Computed values

| Crystal | Symmetry | Case | Theory | Remark | Cell volume per atom [Å^3/atom] | experiment |
|---|---|---|---|---|---|---|
| NbSc2CaO6 | #155 | at 3 GPa | PET-OMat-S (machine-learned potential) | - | 12.4 | - |
| Ga2Al2Fe7 | #187 | - | MACE-MPA-0 (machine-learned potential) | - | 13.0 | - |
| ZrSi5C6 | #157 | - | GFN1-xTB (tight binding) | - | 12.0 | - |
| In2NaSr | #225 | -1.6% uniaxial strain along [110] | PET-OMat-S (machine-learned potential) | - | 30.2 | - |
| ordered GaAs0.4Sb0.6 | #160 | -3% uniaxial strain along [0001] | GGA-PBE | - | 27.0 | - |
| Sn2Sc2Ca | #99 | at 8 GPa | PET-MAD-S 1.6 (machine-learned potential) | doubtful: it relaxed to a cell whose proportions differ from the given one's by over 8% | 28.9 | - |
| CsCl-type cesium iodide | #221 | - | GGA-PBE | - | 50.9 | volume 47.62 Å³/atom (diffraction) |
| Al9Fe2Ba | #191 | -1% biaxial strain in the (0001) plane | GGA-PBE | - | 18.0 | - |
| silicon carbide (SiC) | #194 | - | rev-vdW-DF2 | - | 14.5 | SiC (R3m): volume 10.35 Å³/atom (diffraction) |
| ZnCoO2 | #187 | - | LDA | - | 10.7 | - |
| ordered K0.5Li0.5BiO3 | #146 | - | GGA-PBEsol | - | 13.7 | - |
| PtCuW2 | #25 | - | GGA-PBEsol | - | 14.4 | - |
| ReMoTe4 | #187 | at 4 GPa | rev-vdW-DF2 | - | 23.5 | - |
| InCu2Ag | #216 | - | GGA-PBE | - | 16.1 | - |
| GaIn3Sc3N7 | #160 | +1.5% biaxial strain in the (0001) plane | GGA-PBEsol | - | 11.8 | - |
| GaAlO3 | R3m | -3% uniaxial strain along [1-100] | PET-MAD-S 1.6+D3(BJ) (machine-learned potential) | - | 10.2 | - |
| Ni4PrGe2 | #136 | - | GGA-PBE | - | 14.8 | - |
| scandium tantalate (ScTaO4) | #7 | - | r2SCAN+rVV10 | - | 10.7 | - |
| NiRu3 | #47 | at 7.5 GPa | PET-OMat-S (machine-learned potential) | - | 12.8 | - |
| CsCl-type SiRu | - | at 3 GPa | optB88-vdW | - | 12.7 | - |
| FePdTe2Se2 | #10 | - | LDA | - | 20.9 | - |
| ordered Ga0.5Al0.5As0.5Sb0.5 | #156 | - | PET-MAD-S 1.6 (machine-learned potential) | - | 26.2 | - |
| NiCrO4 | Cmcm | - | r²SCAN | - | 11.4 | volume 11.51 Å³/atom (diffraction) |
| copper indium telluride (CuInTe2) | #122 | - | vdW-DF-C09 | - | 30.6 | volume 29.33 Å³/atom (diffraction) |